PbSn5Se6 (C2/m) ([001]–[010] shear strain: +1.2%) was studied in DFT-PBEsol, where its lowest optical phonon at the zone centre (negative if imaginary) equals 13.28 cm⁻¹.
Sn2HfSiO6 (R3) was studied in G0W0+BSE, where its binding energy of the lowest direct exciton equals 0.460 eV, its energy of the lowest bright exciton equals 4.411 eV and its refractive index at 589 nm with excitons equals 2.167.
RbFeSe2 (C2/c) was studied in hybrid DFT (HSE06), where its largest spin moment on one atom equals 3.735 μB. As measured, it has an ordered moment of 2.66 μB (powder, for Fe, neutron diffraction).
Within Vashishta (force field), 8H-SiC (P63mc) (uniaxially strained by +3% along [0001]) is found to have a volume of 10.5 Å³ per atom. In experiments on unstrained SiC (8-layer polytype, P63mc), the volume is 10.34 Å³/atom (diffraction).
Within DFT (LDA), CaMgK2I6 (Pm) is found to have a hole mass (harmonic mean over directions) of 1.110 m_e.
La2Pd2Si (Immm) was studied in PET-OMAD-S (machine-learned potential), where its bulk modulus equals 93 GPa.
Within DFT-PBEsol, MgZnSn2As4 (I-4) (+2% biaxial strain in the (100) plane, other dimensions held) (remark: without LO-TO splitting) is found to have a highest zone-center phonon frequency of 283 cm⁻¹.
TiAs (P-6m2) (-1% equibiaxial strain in (0001)) was studied in DFT (r2SCAN) (remark: without LO-TO splitting), where its highest zone-center phonon frequency equals 260 cm⁻¹.
NbRuAl (P-6m2) was studied in rev-vdW-DF2, where its volume equals 15.7 Å³ per atom.
RbNaLiSb (R3m) was studied in PET-OMat-S (machine-learned potential), where its volume equals 36.3 Å³ per atom.
Within r2SCAN+rVV10, ScNi4Pb (Cmmm) (with the lattice vectors of ScNi4Ga) is found to have a density of states within about 0.2 eV of the Fermi level of 0.716 states/eV per atom.
Ti4N2PAs (P-6m2) was studied in DFT (r2SCAN), where its formation energy equals -1.51 eV per atom.